Within HISS, the (001) surface of FrVTe2 (C2/c) (8.5 Å film) is found to have a calculated band gap of 1.6 eV.
Zn6SiGe2O12 (P1) was studied in HSE, where its calculated band gap equals 4.3 eV.
Within LDA, RbCl2F (P4/mmm) is found to have a calculated band gap of 2.3 eV.
Within BEEF-vdW, Mg4AuZn3(10-10) surface (R-3m) (6.6 Å film) is found to have a calculated band gap of 0.0 eV.
orthorhombic antiperovskite Ba3SiO(001) surface (11.1 Å film) was studied in HSE, where its calculated band gap equals 0.4 eV. In experiments on bulk Ba3SiO (orthorhombic inverse perovskite, Pnma), the band gap is 0.62 eV (ceramic, 300 K, diffuse reflectance).
Within HSE06+D3, a two-dimensional crystal of MgPbBr4 (P2/m) (1 layer) is found to have a calculated band gap of 3.9 eV.
Within MS0, sodium fluorotitanate (Na2TiF6) (P-31m) is found to have a calculated band gap of 5.6 eV.
MgVGe (P4/nmm) was studied in HSE, where its calculated band gap equals 0.0 eV.